| crystal | space group | system | functional | remark | result | lab value |
|---|---|---|---|---|---|---|
| orthorhombic Fe6Sr4SeO16 | Fmm2 | - | r2SCAN meta-GGA | - | highest spin magnetic moment among all atomic sites 3.970 μB | - |
| tetragonal LiNaI6O16 | P-4 | at 10 GPa | HSE06+D3(BJ) | - | theoretical minimum vertical band gap 3.866 eV | - |
| YSc2N3 | P-3m1 | at 12 GPa | DFT (PBE) | - | cell length a 3.223 Å; lattice parameter c 15.79 Å; density ρ 5.164 g/cc; mean nearest-neighbor separation 2.263 Å; shortest Y–neighbor distance in the first coordination shell 2.346 Å; maximum first-shell Y–neighbour separation r_max 2.346 Å | - |
| GaSe | P-6m2 | - | HSE06 hybrid DFT | - | theoretical electronic band gap 1.67 eV | band gap 2.0 eV (300 K) |
| rhombohedral NiHfSi4 | R-3m | - | MACE-MPA-0 (machine-learned potential) | without LO-TO splitting | maximum zone-center phonon frequency (no LO-TO splitting) 375 cm-1 | - |
| monoclinic ZnMgSi2N4 | P21 | +1.6% uniaxial strain along [100] | DFT (PBEsol) | - | conduction-band effective mass 0.35 m0 | - |
| orthorhombic Ni2Pd3Co | Amm2 | +3% biaxial strain in the (001) plane | DFT (PBE) | - | N(E) within ~0.2 eV of EF 1.476 states/eV per atom; degree of spin polarisation around EF -78.30 %; highest spin magnetic moment among all atomic sites 2.063 μB; E_strain 18.27 meV per atom; direction-averaged in-plane stress σip (positive for tension) 7.136 GPa | - |
| wurtzite SiC | - | - | r2SCAN meta-GGA | without LO-TO splitting | maximum zone-center phonon frequency (no LO-TO splitting) 846 cm-1 | SiC (3-layer polytype, F-43m): highest zone-centre phonon 795 cm⁻¹ (Raman) |
| CdZn3S2Se2 | Cmm2 | +2.4% biaxial strain in the (100) plane, other dimensions held | DFT (PBEsol) | - | conduction-band effective mass 0.10 m0 | - |
| FeSe | P4/nmm | on the lattice of FeTe | r2SCAN+rVV10 | - | lowest optical-branch frequency at the BZ center (negative for an imaginary mode) 144.8 cm-1 | - |
| NaH | Fm-3m | -1% biaxial strain in the (001) plane | DFT (PBE) | - | E_strain 0.468 meV per atom; direction-averaged in-plane stress σip (positive for tension) -0.508 GPa | - |
| Ga2AlN3 | P3m1 | +2.4% uniaxial strain along [11-20], other dimensions held | DFT-LDA | - | conduction-band effective mass 0.23 m0 | - |
| tetragonal Y2LuO4Cl | P4/mmm | - | DFT (PBE) | - | V/N 16.7 Å³ per atom | - |
| rock-salt InP | Fm-3m | - | AM05 | - | N(E) within ~0.2 eV of EF 0.558 states/eV per atom; average band velocity magnitude at EF 7.206 10⁵ m/s | - |
| monoclinic H2CdO2 | Cm | - | HSE06@PBE | - | theoretical minimum vertical band gap 3.314 eV | - |
| monoclinic PbGeSSe | Pm | - | PBE0@PBE | - | theoretical minimum vertical band gap 1.246 eV | - |
| cubic WNaO3 | - | - | DFT-LDA | doubtful | N(E) within ~0.2 eV of EF 0.185 states/eV per atom | - |
| rhombohedral Na2HCl | R-3m | +3% biaxial strain in the (0001) plane | PET-MAD-S 1.6 (machine-learned potential) | - | V/N 19.3 Å³ per atom | - |
| tetragonal ZrTiBa2O6 | P4/mmm | - | LAK | - | hole conductivity effective mass (directional harmonic mean) 1.389 m0 | - |
| trigonal Zn3HgS3Se | P3m1 | +1% uniaxial strain along [1-100] | MACE-MPA-0 (machine-learned potential) | - | E_strain 0.460 meV per atom; σ (uniaxial, tension positive) 0.652 GPa | - |
| tetragonal PbCuLiN2 | P-4m2 | - | SevenNet-l3i5 (machine-learned potential) | - | V/N 13.6 Å³ per atom | - |
| orthorhombic HfTiPb2O6 | Pmm2 | -3% biaxial strain in the (001) plane | optB88-vdW | doubtful | hole conductivity effective mass (directional harmonic mean) 0.503 m0 | - |
| zinc-blende ZnS | - | - | WC | - | V/N 19.3 Å³ per atom | volume 20.51 Å³/atom (diffraction) |
| ZnCo3C | Pm-3m | no spin | DFT (PBE) | doubtful | N(E) within ~0.4 eV of EF 0.947 states/eV per atom | - |
| monoclinic Pt4GeSi3 | Pm | -2.4% biaxial strain in the (100) plane | PET-OMat-S (machine-learned potential) | - | V/N 15.4 Å³ per atom | - |
| hexagonal HfIn2CdO6 | P-6m2 | - | r2SCAN+rVV10 | - | E_f -2.05 eV atom⁻¹ | - |
| hexagonal CaLiP | P-62m | - | PET-OMAD-S+D3(BJ) (machine-learned potential) | - | lowest optical-branch frequency at the BZ center (negative for an imaginary mode) 156.7 cm-1 | - |
| rhombohedral CoPtOSe | R3m | +1.6% biaxial strain in the (0001) plane | DFT (PBEsol) | - | out-of-plane strain ε⊥ for the (0001) orientation -0.837 % | - |
| PtAl4 | C2/m | at 10 GPa | DFT-LDA | - | N(E) within ~0.2 eV of EF 0.303 states/eV per atom | - |
| orthorhombic Al6CuRu5 | Cmmm | -3.6% uniaxial strain along [001], other dimensions held | DFT (PBEsol) | - | theoretical electronic band gap 0.00 eV | - |
| rhombohedral ZnK4P2 | R-3m | +3% biaxial strain in the (0001) plane | DFT (PBEsol) | doubtful | static relative permittivity 9.3 | - |
| Mg2CrSeO8 | Amm2 | on the lattice of Mg2CrMoO8 | DFT (PBEsol) | - | mean nearest-neighbor separation 1.722 Å; average of the 4 shortest interatomic distances from the Se site 1.670 Å | - |